| formula | space group | case | method | bulk modulus B [GPa] | measured |
|---|---|---|---|---|---|
| AlP (aluminum phosphide) | P-6m2, hexagonal | - | GFN1-xTB (tight binding) | 79 | AlP (F-43m): bulk modulus 95 GPa |
| RbCl (rubidium chloride) | Fm-3m, cubic | on the lattice of KCl | r2SCAN+D3(BJ) | 39 | unstrained RbCl (NaCl structure, Fm-3m): bulk modulus 15.6 GPa (298 K, adiabatic) |
| CsPbClI2 | Pmmm, orthorhombic | - | PET-OMAD-S (machine-learned potential) | 17 | - |
| NbWO4 | Cmmm | - | DFT-PBE | 257 | - |
| Ag-Cu-Ni-Sn compound Ag4CuNiSn2 | Pmm2, orthorhombic | - | MACE-MPA-0 (machine-learned potential) | 83 | - |
| ZrN (zirconium nitride) | Fm-3m, cubic | on the lattice of InN | DFT-PBE | 181 | unstrained ZrN (Fm-3m): bulk modulus 248 GPa |
| ordered Ge0.125Si0.875 | Pm, monoclinic | - | GFN1-xTB (tight binding) | 82 | - |
| ordered HfS0.5Se1.5 | P3m1, trigonal | - | PBE+D3(BJ) | 38 | - |
| B1 RbH | - | - | rev-vdW-DF2 | 12 | bulk modulus 10 GPa (powder, high-pressure X-ray diffraction) |
| cubic HfO2 | Fm-3m, cubic | - | DFT-PBEsol | 272 | HfO2 (PbCl2 type, Pnma): bulk modulus 340 GPa |
| PbSrGe2O6 | P4/mmm, tetragonal | - | PBE+D3(BJ) | 152 | - |
| SnOS | P2_13, cubic | - | DFT-PBE | 89 | - |